PET-OMAD-S (machine-learned potential) gives Mg4SeTe3 (R3m) an average volume per atom of 31 Å3/atom.
PET-OMat-S (machine-learned potential) gives FeIn2MnO6 (P-6m2) an average volume per atom of 12 Å3/atom.
PBEsol gives CuHgI4Li (P222) an average volume per atom of 32 Å3/atom.
RPBE predicts that HgMgO3Zn (Cm) (at 8 GPa) has an average volume per atom of 13 Å3/atom.
r2SCAN gives face-centered cubic gold an average volume per atom of 18 Å3/atom. Experiment gives it a volume of 16.96 Å³/atom (diffraction).
PBEsol gives CdHg2ZnS4 (Amm2) (+1.5% biaxial strain in the (100) plane) an average volume per atom of 24 Å3/atom.
PET-OMAD-S (machine-learned potential) predicts that BCaNSn (P4/nmm) has an average volume per atom of 17 Å3/atom.
r2SCAN predicts that Ge2Pt5Si3 (C2/m) has an average volume per atom of 16 Å3/atom.
PBE predicts that AsBeIn (P6_3/mmc) has an average volume per atom of 21 Å3/atom.
PET-OMat-S (machine-learned potential) gives Co2NiSi6 (I4/mmm) (-2.4% biaxial strain in the (001) plane) an average volume per atom of 13 Å3/atom.
PBEsol gives Ba2LaAg5S6 (C2/m) (+1.2% biaxial strain in the (001) plane) an average volume per atom of 23 Å3/atom. When unstrained Ba2LaAg5S6 (C2/m) is measured, the volume is 23.47 Å³/atom (diffraction).
PET-OMat-S (machine-learned potential) predicts that chromium niobate (CrNbO4) (I-4m2) (+2% biaxial strain in the (001) plane) has an average volume per atom of 13 Å3/atom.